Calculated properties

| formula | symmetry | case | functional | remark | result | experimental value |
|---|---|---|---|---|---|---|
| HfZrPt2Ga4 | Amm2 | at 16 GPa | DFT (PBEsol) | - | volume 15 Å³ per atom | - |
| Ag3TaS2Te2 | C2, monoclinic | - | HSE06 hybrid DFT | - | theoretical smallest direct gap 1.500 eV; hole effective mass m_h* harmonically averaged over directions 0.720 m0 | - |
| ordered BaGa0.5Al0.5 | R3m, rhombohedral | - | DFT-LDA | - | lowest zone-centre optic mode frequency (negative when imaginary) 53.35 1/cm | - |
| ZrTaRu2 | P4/mmm, tetragonal | - | HSE06 hybrid DFT | doubtful | mean Fermi velocity ⟨v_F⟩ 7.379 10⁵ m/s | - |
| VTaNbC3 | Imm2, orthorhombic | - | OFR2 | - | electronic density of states near the Fermi level (within about 0.2 eV) 0.453 states/eV per atom | - |
| Rh2ZnSi | P4/mmm, tetragonal | - | MACE-MPA-0 (machine-learned potential) | - | c44 77.95 GPa; Poisson's ratio (Hill) 0.337; longitudinal wave velocity of the polycrystalline aggregate 5.499 km/s; transverse elastic wave velocity in the polycrystal 2.728 km/s; Debye temperature (elastic) 385.1 K | - |
| CuSe | C2/m, monoclinic | - | optB88-vdW | - | volume 19 Å³ per atom | CuSe (P63/mmc): volume 19.31 Å³/atom (diffraction) |
| MgCu4Sn | F-43m, cubic | (001) plane strained biaxially by +2%, remaining dimensions unchanged | PET-OMAD-S (machine-learned potential) | - | lowest zone-centre optic mode frequency (negative when imaginary) 62.69 1/cm | - |